{"formula": "Ag2Ga5Mg", "sg": "Pbam", "case": "v_Ag⁰ center, supercell size: 32 atoms", "xc": "HISS", "density of states within about 0.4 eV of the Fermi level [states/eV per atom]": 0.262}
{"formula": "As2SrZn2", "case": "thin film exposing the (100) face, slab thickness of about 8 Å, indexed in the ordered cell, As atoms nearest the surface replaced with Sb", "xc": "GGA-PBEsol", "work function [eV]": 3.78}
{"formula": "AgAsGeO5", "sg": "C2/c", "case": "v_As⁰ center, supercell size: 32 atoms", "xc": "r²SCAN", "mean outward shift of the defect site's first shell of neighbours [Å]": 0.128, "largest shift of a host atom [Å]": 1.380}
{"formula": "Al3Ga2PtSc3", "sg": "P-62m", "case": "Zr_Sc center, 1 of 9 replaced", "xc": "r2SCAN+rVV10", "density of states within about 0.4 eV of the Fermi level [states/eV per atom]": 0.281}
{"formula": "Nb7Ru(1 0 0) surface", "sg": "I4/mmm", "case": "6.9 Å thick", "xc": "GGA-PBEsol", "surface energy [J/m2]": 2.57}
{"formula": "Y3PtAu2In3", "sg": "P-62m", "case": "(10-10) surface, 19.9 Å film", "xc": "vdW-DF3-opt1", "work function [eV]": 3.72}
{"formula": "AlAsBa2Pd6", "sg": "R-3m", "case": "Ga_Al center, 1 of 4 replaced", "xc": "r²SCAN", "substitution energy [eV]": 0.19}
{"formula": "F6GaNiTl", "sg": "P312", "xc": "DD-RSH-CAM", "calculated widest gap near the Fermi level [eV]": 8.075, "calculated gap between filled and empty levels [eV]": 8.075, "largest spin moment on one atom [μB]": 1.870}
{"formula": "Br2F4Rb2Se", "sg": "I4/mmm", "case": "Ba_Rb center, 1 of 8 replaced", "xc": "LDA", "remark": "doubtful", "net spin moment of the cell [μB]": 0.104, "largest spin moment on one atom [μB]": 0.013}
{"formula": "CdMg2Se4Zn(1 0 0) surface", "sg": "I-42m", "case": "5.9 Å thick", "xc": "HISS", "electron affinity [eV]": 4.95}
{"formula": "Br3NiRb(11-20) surface", "sg": "P63/mmc", "case": "14.5 Å thick", "xc": "r²SCAN", "remark": "not the ground state", "largest spin moment on one atom [μB]": 1.549}
{"formula": "Fe2OSe2Sr", "sg": "Pmmn", "xc": "GGA-PBEsol", "remark": "not the ground state; doubtful: the moment doesn't fit the electron count, so bands are partly filled on this k-mesh", "largest spin moment on one atom [μB]": 2.776, "measured": "ordered moment 3.46 μB (for Fe, 10 K, neutron powder diffraction)"}